compound	space group	case	theory	remark	computed min. direct gap [eV]	observed
RbMgSb(100) surface	P4/nmm	thickness t = 21.8 Å	DFT (r2SCAN)	-	1.445	-
ordered In0.5Ga0.5P(11-20) surface	R-3m	thickness t = 9.9 Å	DFT (LDA)	-	0.738	bulk In0.5Ga0.5P (alloy, F-43m): band gap 1.9 eV (298 K, direct, random alloy (disordered Ga/In))
Sc2CF2	R-3m	-	HSE06+D3	-	2.397	-
IrSbTe(001) surface	P2_13	thickness t = 12.8 Å	N12-SX	-	0.858	-
CsCl2	C2/m	(010) surface, 7.1 Å film	HLE16	-	0.905	-
Sn2Se3	R-3c	(0001) surface, 6.5 Å film	DFT (r2SCAN)	-	0.941	-
Ti2N2S(010) surface	Cmc2_1	thickness t = 5.9 Å	DFT (r2SCAN)	-	1.997	-
Cu2ZnI4	I-42m	(101) surface, 10.6 Å film	sX-LDA	-	3.500	Cu2ZnI4 (I-42m): band gap 3.1 eV (film, optical absorption)
In2S3(010) surface	Fddd	thickness t = 8.0 Å	hybrid DFT (HSE06)	doubtful: this method may have relaxed the cell to another structure than the given one	2.303	bulk In2S3 (β, tetragonal, spinel type, I41/amd): smallest direct gap 2.03 eV
Al6P5Sb	C2	-	hybrid DFT (HSE06)	-	1.808	-
Li3ClI2	Imm2	-	HSE12s	-	5.258	-
InGaSe2	P3m1	sheet, 3 layers	HSE06@PBE	-	1.545	-
Ga2GeS(110) surface	I-42d	thickness t = 15.8 Å	PBEsol+D3	-	1.001	-
SnZrBr6	C2/m	-	rVV10	-	1.890	-
SrNiH6(11-20) surface	R-3m	thickness t = 4.7 Å	hybrid DFT (HSE06)	-	4.473	-
CaO	P63/mmc	-	hybrid DFT (HSE06)	-	4.569	CaO (phase not stated): smallest direct gap 6.93 eV (85 K, from exciton states)
Ga5PAs3Sb(11-20) surface	R3m	thickness t = 6.1 Å	GAM	-	0.542	-
Ba2GeNAs(010) surface	P2_1/m	thickness t = 4.2 Å	GW (G₀W₀@r2SCAN)	-	2.212	-
InSb3S6	Cmc2_1	2D sheet, 1-layer	sX-LDA	-	1.822	-
BaZrN2(100) surface	P4/nmm	thickness t = 10.3 Å	hybrid DFT (HSE06)	-	2.019	bulk BaZrN2 (P4/nmm): smallest direct gap 1.99 eV (298 K, diffuse reflectance)
TiS2I2	P-1	2D sheet, N = 2 layers	DFT (LDA)	-	0.743	-
Cu2AlBS4(100) surface	I-4	thickness t = 10.1 Å	hybrid DFT (HSE06)	-	1.936	-
Ga3As2Sb(110) surface	Cmc2_1	thickness t = 8.1 Å	hybrid DFT (HSE06)	-	2.026	-
CaSn2Se3(010) surface	C2/m	thickness t = 12.7 Å	hybrid DFT (HSE06)	-	1.026	-
AsP	C2/m	sheet, 3 layers	vdW-DF	-	0.640	bulk P0.5As0.5 (alloy, Cmce): band gap 0.26 eV (absorption edge from polarised infrared reflection)
BiSeI	P21/m	sheet, 2 layers	DFT (LDA)	-	1.687	BiSeI (Pnma): smallest direct gap 1.39 eV (film, room-temperature photoluminescence peak)
Cs2TeCl4Br2	I4/mmm	(100) surface, 7.5 Å film	HSEsol	-	3.551	-
AgF(10-10) surface	P6_3/mmc	thickness t = 10.6 Å	HSE12	doubtful	1.966	bulk AgF (Fm-3m): smallest direct gap 4.63 eV (single crystal, direct transition at zone centre)
TiSnPtS6	Cm	2D sheet, N = 2 layers	HSEsol	-	1.685	-
ordered AlP0.8Sb0.2(100) surface	I-4	thickness t = 17.7 Å	HISS+SOC	-	1.956	-
K2Pb2Ge2O7(10-10) surface	P-3	thickness t = 15.0 Å	hybrid DFT (HSE06)	-	3.814	-
CsRbCaCl4	-	(100) slab, around 8 angstroms thick, outermost calcium swapped out for cadmium	DFT-PBEsol	-	3.508	-